formula, symmetry, case, functional, result, lab value
monoclinic Ga2InSe3, "C2/m, #12", -, r2SCAN+rVV10, theoretical Kane energy of the transition across the least direct gap 1.86 eV, -
trigonal copper monotelluride (CuTe), "P-3m1, #164", -, r2SCAN+rVV10, net moment 0.0 μB/atom, -
Ba3MoO6, Fm-3m, "gap: HSE06, wavelength: 589, thickness: 500", DFT (r2SCAN), theoretical Kane energy of the transition across the least direct gap 0.00 eV, -
tetragonal Ba3PbS4, "I4/mmm, #139", -, DFT (r2SCAN), volume 32 Å³/atom, -
rhombohedral As2BeK4, "R-3m, #166", -, r2SCAN+rVV10, density 2.22 g/cm³; energy above competing phases -48 meV/atom; cohesive energy 2.51 eV/atom, -
monoclinic IrPd5Te4, "C2, #5", -, r2SCAN+rVV10, share of sunlight that a flat surface absorbs 43 %; ratio of the second-greatest to the greatest of the three principal plasma energies 0.96; mean absorption of a small sphere in water from 400 to 700 nm 21.0 μm² per μm³, -
monoclinic Br8Hg6O5Sb4, "C2/c, #15", -, DFT (r2SCAN), energy of formation -0.8 eV/atom, -
cubic Cl2Hg3Te2, "I213, #199", -, r2SCAN+rVV10, density-of-states mass of the electrons 1.45 mₑ; electron mass in the lightest direction 0.49 mₑ; electron mass in the heaviest direction 0.49 mₑ; electrons' distance to the next band at their edge 0.00 eV; density-of-states mass of the holes 8.93 mₑ; hole mass in the lightest direction 2.24 mₑ, -
LaGa2, P6/mmm, -, r2SCAN+rVV10, volume 24 Å³/atom, volume = 23.79 Å³/atom (diffraction)
rhombohedral As4Ca3Y5, "R-3m, #166", -, DFT (r2SCAN), net moment 0.0 μB/atom, -
rhombohedral O2ScTl, "R-3m, #166", -, DFT (r2SCAN), electronic permittivity 8.01, -
monoclinic Ba2EuS6, "C2, #5", -, DFT (r2SCAN), energy of formation -1.6 eV/atom, -